formula  space group  system  measured  method  remark  result
TaNi2Cu  I-4m2  -  -  DFT-r2SCAN  -  ρλ along the c-axis 32.54 10⁻¹⁶ Ω m²
Ti2TaSb  P4/mmm  -  -  DFT-r2SCAN  -  density 9.204 g/cm^3; mean distance to the closest neighbouring atom 2.865 Å; a-axis length 3.463 Å; lattice parameter c 5.992 Å; average of the 10 shortest interatomic distances from the Ta site 2.886 Å
YVO<sub>4</sub>  I4<sub>1</sub>/a, no. 88  lattice parameters set to ScVO<sub>4</sub> values  unstrained YVO4 (I41/amd): optical gap 3.7 eV (powder, 295 K, inflection point of the photoluminescence excitation edge)  DFT-HSE06  -  computed E<sub>g</sub> (direct) 4.458 eV
ZnSiO<sub>3</sub>  Pm-3m, no. 221  -  ZnSiO3 (phase not stated): formation enthalpy -2.612 eV/atom (298 K)  DFT-PBEsol  -  E<sub>form</sub> -1.81 eV per atom
Li<sub>7</sub>TaO<sub>6</sub>  R3, no. 146  under uniaxial strain of +2.4% in the [0001] direction  -  DFT-PBEsol  -  atomic volume 9.2 Å^3/atom
TiMnTe4  P-3m1  +2.25% shear strain between [11-20] and [0001]  -  DFT-HSE06  -  average DOS within approximately ±0.2 eV of the Fermi level 0.377 states/eV per atom; electron spin polarization in an energy window around E<sub>F</sub> 69.60 %; highest spin magnetic moment among all atomic sites 3.985 Bohr magnetons
CdZn<sub>4</sub>Se<sub>4</sub>Te  R3m, no. 160  +1.6% biaxial strain parallel to (11-20)  -  SevenNet-l3i5 (machine-learned potential)  -  lowest q = 0 optical phonon frequency ν<sub>opt</sub> (minus sign if imaginary) 24.44 cm^-1
AlGa<sub>3</sub>N<sub>4</sub>  I-42m, no. 121  -  AlGa3N4 (alloy, P63mc): band gap 3.95 eV (film, 106 nm, 300 K, spectroscopic ellipsometry)  HSE12  -  computed E<sub>g</sub> (direct) 4.040 eV
Lu<sub>3</sub>Y<sub>2</sub>GaN<sub>6</sub>  P-6m2, no. 187  -  -  DFT-PBEsol  -  lowest q = 0 optical phonon frequency ν<sub>opt</sub> (minus sign if imaginary) 72.28 cm^-1
Ba<sub>4</sub>Zn<sub>2</sub>Sb<sub>3</sub>P  Cm, no. 8  -  -  EV93  -  computed E<sub>g</sub> (direct) 0.882 eV
Rb2AgAlI6  Fm-3m  -  -  DFT-PBEsol  -  longitudinal wave speed c<sub>L</sub> in a polycrystal 2.780 km/s; isotropic aggregate V<sub>S</sub> 1.400 km/s; Debye temperature derived from elastic moduli 140.2 K
KRbLaYTe<sub>4</sub>  P2/m, no. 10  -0.8% biaxial strain parallel to (001)  -  r2SCAN+SOC  -  atomic volume 38.3 Å^3/atom
KNaAu2Te2  Amm2  -  -  DFT-r2SCAN  -  average high-frequency dielectric constant 5.418; mean long-wavelength refractive index 2.328
CaAsPN4  Cc  -  -  DFT-r2SCAN  -  static ε<sub>r</sub> 12.0
MgPbCdZnTe<sub>4</sub>  P2/m, no. 10  -  -  MACE-MPA-0 (machine-learned potential)  without LO-TO splitting  highest Γ-point phonon frequency 232 cm^-1
BaSrAu<sub>4</sub>  P6/mmm, no. 191  -  -  DFT-HSE06  -  average DOS within approximately ±0.2 eV of the Fermi level 0.286 states/eV per atom